First-principles data

Task: estimate the HSE06 hybrid DFT result for barium calcium tungsten oxide (I4/m).
Answer: net magnetic moment μ 0.00 μ_B/atom

Q: What does r2SCAN meta-GGA give for BiTaO4 (P-1)?
A: The lowest antisite pair formation energy is 2.26 eV.

Q: What does DD-RSH-CAM with spin-orbit coupling give for Ag1 Au1 Ba4 O6 (Cmcm)?
A: The calculated band gap E_g is 3.97 eV.

Task: estimate the r2SCAN meta-GGA result for a (11-22)-oriented hexagonal niobium disilicide surface.
Answer: γ_surf 2.22 J/m²

Task: estimate the r²SCAN+rVV10 result for a (114)-oriented Ge3 Nb5 surface (I4/mcm).
Answer: γ_surf 2.49 J/m²

Q: What does r²SCAN+U give for a (10-11)-oriented La1 Mn1 O6 Sb1 surface (P312)?
A: The γ_surf is 1.13 J/m².

Q: What does r2SCAN meta-GGA give for LaGdAl4 (F-43m)?
A: The bulk modulus B is 75 GPa.

Task: estimate the r2SCAN meta-GGA result for S10 Ta4 Ti1 (C2/m).
Answer: calculated band gap E_g 0.00 eV
In the lab, Ti0.2Ta0.8S2 (alloy) shows a band gap of 0 eV (a metal, no gap).

Q: What does r²SCAN+rVV10 give for Ag2GeS3 (Cmc21)?
A: The mean atomic volume is 22.0 Å^3/atom.
When it is measured, the volume is 22.06 Å³/atom (diffraction).

Task: estimate the G₀W₀@r²SCAN (with r²SCAN's spin-orbit coupling added) result for SrP2 (P21/c).
Answer: calculated G0W0+SOC direct band gap 2.00 eV and calculated offset of the smallest direct gap above the band gap in G0W0 with SOC 0.27 eV

Task: estimate the r2SCAN meta-GGA result for Ca1 In1 Zn2 (P63/mmc).
Answer: ΔH_f -0.19 eV per atom

Task: estimate the r²SCAN+U result for O39 Sr16 V12 (P-1).
Answer: ΔH_f -2.96 eV per atom

Q: What does r²SCAN+rVV10 give for Cs2 Ge1 I4 (I4/mmm)?
A: The shear modulus μ is 6 GPa and the Young's modulus E is 16 GPa.

Task: estimate the r²SCAN+rVV10 result for Au1 Ga1 Mg1 (P-62m).
Answer: shear modulus μ 37 GPa and Young's modulus E 98 GPa

Q: What does r²SCAN, without spin-orbit coupling, over all directions give for Mg1 O4 Te1 (P2/c)?
A: The conduction-band effective mass is 0.40 m0.

Task: estimate the HSE06 hybrid DFT result for Cs4 H6 Sr1 (R-3c).
Answer: calculated band gap E_g 3.96 eV

Q: What does r2SCAN meta-GGA give for Ge2 Pd5 Tb2 (P4/mmm) (remark: 4f moments left out)?
A: The net magnetic moment μ is 0.00 μ_B/atom.

Task: estimate the r2SCAN meta-GGA result for a (112)-oriented CuAl2-type Ta2Ni surface (I4/mcm) (NSP calculation).
Answer: γ_surf 2.91 J/m²

Q: What does the RPA on formation and cohesion (on r²SCAN's orbitals) give for Cs1 Ge1 K1 S3 (C2/m)?
A: The RPA-calculated E_form is -1.15 eV per atom.

Q: What does r2SCAN meta-GGA give for a dilute Ru dopant in rock salt zirconium(IV) carbide?
A: The enthalpy of solution of Ru is 2.36 eV, the ruthenium solution energy E_sol at saturation is 2.36 eV and the Ru-induced volume change per dopant atom is -6.8 Å³.

Task: estimate the HSE06 hybrid DFT result for Ca2 Mn3 O8 (C2/m).
Answer: ΔH_f -2.21 eV per atom

Task: estimate the r²SCAN+rVV10 result for Ba1 Sb1 Tl2 (P4mm).
Answer: mean atomic volume 34.2 Å^3/atom

Task: estimate the r2SCAN meta-GGA result for Ag1 Hf2 N1 (P63/mmc).
Answer: ρ_calc 12.38 g/cm^3, formation energy with respect to competing phases 106 meV per atom, cohesive energy E_c 6.02 eV per atom and DOS at the Fermi level 0.27 per eV per atom

Task: estimate the r2SCAN meta-GGA result for C1 Hf1 Nb1 (Pnma).
Answer: bulk modulus B 194 GPa